Computed values

Formula  Symmetry  Functional  Volume [Å³ per atom]  expt.
Ra2YPaO6  Fm-3m  r2SCAN meta-GGA  17  -
Th3Ru  Cmcm  r2SCAN meta-GGA  28  -
K2Cd3Tl  R-3m  r2SCAN meta-GGA  30  -
MoTcB2C  P63mc  r2SCAN meta-GGA  10  -
K2NiF4-type Rb2ZnF4  I4/mmm  r2SCAN+rVV10  16  -
filled skutterudite LaFe4Sb12  -  r2SCAN meta-GGA  23  -
IrSnAs  Pmn21  r2SCAN meta-GGA  19  -
KBa3S3Cl  R3m  vdW-DF-cx  32  -
Pd3Si  R-3c  DFT (PBEsol)  14  -
SrMg5Sb2As2  P-3m1  r2SCAN+rVV10  25  -
CaPdGeSi2  I4mm  DFT (PBEsol)  18  -
norsethite barium magnesium carbonate  R-3c  r2SCAN meta-GGA  12  BaMg(CO3)2 (R32): volume = 12.21 Å³/atom (diffraction)
MgOsSi  P4/nmm  DFT (PBE)  17  -
ThIn  Pnma  r2SCAN meta-GGA  30  ThIn (Pbcm): volume = 29.22 Å³/atom (diffraction)
Na3AuHg2Pb2  C2/m  r2SCAN meta-GGA  27  -
NaPtB  P-6m2  DFT (PBEsol)  17  -
LuPt2Au  P4/mmm  r2SCAN meta-GGA  17  -
Li3AlF6 (lithium hexafluoroaluminate)  R-3c  r2SCAN+rVV10  12  -
ordered Mg0.5Zn0.5As2  F222  HSE06 hybrid DFT  23  -
BaIBr2  C2/m  r2SCAN+rVV10  41  -
AgSCN  C2/m  r2SCAN+D4  20  AgSCN (C2/c): volume = 17.71 Å³/atom (diffraction)
manganese germanium diphosphide chalcopyrite  -  r2SCAN+rVV10  20  -
Ba2PbWO6  R-3  HSE06 hybrid DFT  16  -
NaZnInCl4  Pnma  r2SCAN+rVV10  26  -
NbSiSb  P4/nmm  r2SCAN meta-GGA  18  -
MgTiN2  Pmmn  HSE06 hybrid DFT  12  -
FePdAs4  Fdd2  r2SCAN+rVV10  17  -
LiNiSb  F-43m  r2SCAN meta-GGA  17  -
HgF2 (mercuric fluoride)  P4/nmm  r2SCAN+D4  13  HgF2 (Fm-3m): volume = 14.17 Å³/atom (diffraction)
ordered BiIn0.5Al0.5Se3  R3m  r2SCAN+rVV10  26  -
KNa4Cl5  P63/mmc  r2SCAN+rVV10  23  -
Tl5In(PO4)2  P1  r2SCAN+rVV10  18  -